DFT results

Li5Fe4As4 (P4mm) by r2SCAN → largest atomic moment 3.11 μB, magnetisation 0.00 T, lead of parallel spins over the best other order -160.2 meV per magnetic atom
KRu4O8 (I4/m) by r2SCAN → largest atomic moment 0.81 μB, magnetisation 0.00 T, size of the spin polarisation at Fermi level 0.0 %, lead of parallel spins over the best other order -67 meV per magnetic atom
Li2Co2(PO4)(P2O7) (P1) by r²SCAN+U → largest atomic moment 3.02 μB, magnetisation 0.00 T, lead of parallel spins over the best other order -6 meV per magnetic atom
Cs2Cu3SnF12 (R-3m) by r2SCAN (remark: the magnetic order is undecided) → largest atomic moment 0.76 μB, magnetisation 0.04 T, lead of parallel spins over the best other order -34 meV per magnetic atom [experiment: Cs2Cu3SnF12 (monoclinic low-temperature phase, P21/c): ordered moment 0.52 μB (for Cu, 10 K, neutron powder diffraction)]
YMoN2I2 (P2_1/m) by r²SCAN+D4 (remark: the magnetic order is undecided) → largest atomic moment 0.44 μB, magnetisation 0.00 T, lead of parallel spins over the best other order -1 meV per magnetic atom
Ni2FeTaO6 (R3) by r²SCAN+rVV10 → largest atomic moment 3.81 μB, magnetisation 0.00 T, lead of parallel spins over the best other order -52 meV per magnetic atom
Cu2FeVO4 (C2/m) by r²SCAN+U → largest atomic moment 3.98 μB, magnetisation 0.00 T, lead of parallel spins over the best other order -13 meV per magnetic atom
LaUSe5 (Pmmn) by r2SCAN → largest atomic moment 1.97 μB, magnetisation 0.00 T, size of the spin polarisation at Fermi level 0.0 %, lead of parallel spins over the best other order -47 meV per magnetic atom